Q: What does r2SCAN+D3(BJ)+SOC give for substitutional Si on the Sn site in SnIr [P-3m1, No. 164] (1 in 18)?
A: The mean density of states in a window of roughly ±0.4 eV centred on EF is 0.410 states/eV per atom.

Q: What does r2SCAN give for ordered CoIn0.2Al0.8(1 0 1) [P4/mmm, No. 123] (5.6 Å film)?
A: The mean density of states in a window of roughly ±0.2 eV centred on EF is 0.426 states/eV per atom, the spin polarization P close to the Fermi level is -5.28 % and the maximum spin magnetic moment on a single atom is 1.786 μB.

Task: estimate the r2SCAN result for AgLaMgSi2 [I-4m2, No. 119].
Answer: mean density of states in a window of roughly ±0.4 eV centred on EF 0.366 states/eV per atom

Q: What does MGGAC give for Zr2Hf [P6/mmm, No. 191]?
A: The mean density of states in a window of roughly ±0.2 eV centred on EF is 0.602 states/eV per atom and the average Fermi velocity is 3.561 10⁵ m/s.

Task: estimate the PET-OMat-S (machine-learned potential) result for Sc2C [R-3m].
Answer: ΔHf -0.49 eV/atom

Q: What does PET-OMat-S (machine-learned potential) give for CuPt6Co5 [Cmmm, No. 65]?
A: The bulk modulus K is 175 GPa.

Q: What does SOGGA11 give for substitutional Si on the Ga site in ordered In0.5Ga0.5S [I4/mcm, No. 140] (1 in 8) (remark: doubtful: it includes the strain energy of another functional's geometry)?
A: The substitution energy E_sub is 0.64 eV.

Q: What does LDA (VWN) give for L12 Ir3Ti [Pm-3m, No. 221]?
A: The mean density of states in a window of roughly ±0.4 eV centred on EF is 0.741 states/eV per atom.

Q: What does HSE06 give for substitutional Co on the Ni site in NiRh2LaB [P2/m, No. 10] (1 in 6)?
A: The mean density of states in a window of roughly ±0.4 eV centred on EF is 0.107 states/eV per atom.

Task: estimate the PBEsol result for TcP3(0 1 0) [Pnma, No. 62] (7.7 Å film).
Answer: work function 4.69 eV

Q: What does LDA give for ordered ZnS0.5Se0.25Te0.25 [I-4, No. 82]?
A: The calculated width of the largest electronic gap close to EF is 1.228 eV and the calculated E_gap (HOMO-LUMO) is 1.228 eV.

Q: What does r2SCAN0 give for substitutional Mn on the Zn site (site 1 of 2) in Zn2Cd3MgO6 [Cm, No. 8] (1 in 4) (remark: doubtful)?
A: The calculated width of the largest electronic gap close to EF is 2.162 eV.

Task: estimate the PBEsol result for a (100) film of Zn4PdPt (about 8 Å thick (on the ordered crystal's own axes), with Cd for the outermost Zn).
Answer: mean density of states in a window of roughly ±0.2 eV centred on EF 0.345 states/eV per atom

As measured, CO2 (Pa-3) has a volume of 14.82 Å³/atom (150 K, diffraction).
Task: estimate the r2SCAN result for CO2 [C2, No. 5].
Answer: V/N 9.2 Å³ per atom

Task: estimate the vdW-DF-cx result for a sheet of Sc2Bi2Sb2Te9 [Cm] (1 layer) (remark: doubtful: it includes the strain energy of another functional's geometry).
Answer: ΔHf -0.46 eV/atom

Task: estimate the WC result for a (0001) film of Mo2VTi2 (about 14 Å thick (on the ordered crystal's own axes), with Hf for the outermost Ti).
Answer: mean density of states in a window of roughly ±0.2 eV centred on EF 1.146 states/eV per atom

Q: What does LDA give for NiCuSrP2(1 0 0) [I-4m2, No. 119] (8.0 Å film)?
A: The work function is 3.76 eV.

Task: estimate the r2SCAN result for BiRhSe(0 0 1) [P213, No. 198] (6.3 Å film).
Answer: calculated bandgap energy 0.00 eV

Task: estimate the SCAN result for a neutral Ta vacancy in TaO2F [Imma] (32-atom cell) (remark: doubtful: the moment doesn't fit the electron count, so bands are partly filled on this k-mesh).
Answer: net μ_spin per cell 1.391 μB and maximum spin magnetic moment on a single atom 0.322 μB

Q: What does PBEsol+SOC give for AlMn(1 0 1) [I41/amd, No. 141] (6.6 Å film)?
A: The calculated bandgap energy is 0.00 eV.

Task: estimate the LDA result for Zn2Mg5Ca [Immm, No. 71].
Answer: ΔHf -0.08 eV/atom

Q: What does HSE06 give for Zn2Ag3La [P63/mmc, No. 194]?
A: The mean density of states in a window of roughly ±0.4 eV centred on EF is 0.422 states/eV per atom.

Q: What does r2SCAN+D3(BJ) give for HfTeHI [R3m, No. 160]?
A: The unit cell dimension a is 3.743 angstrom, the cell length c is 22.40 angstrom, the density is 7.955 g/cc, the mean nearest-neighbour distance is 2.536 angstrom and the mean interlayer spacing ⟨d⟩ is 7.467 angstrom.

Task: estimate the r2SCAN+rVV10 result for Hf substituting for Zr in C15 ZrCo2 [Fd-3m] (1 in 8).
Answer: mean density of states in a window of roughly ±0.4 eV centred on EF 1.188 states/eV per atom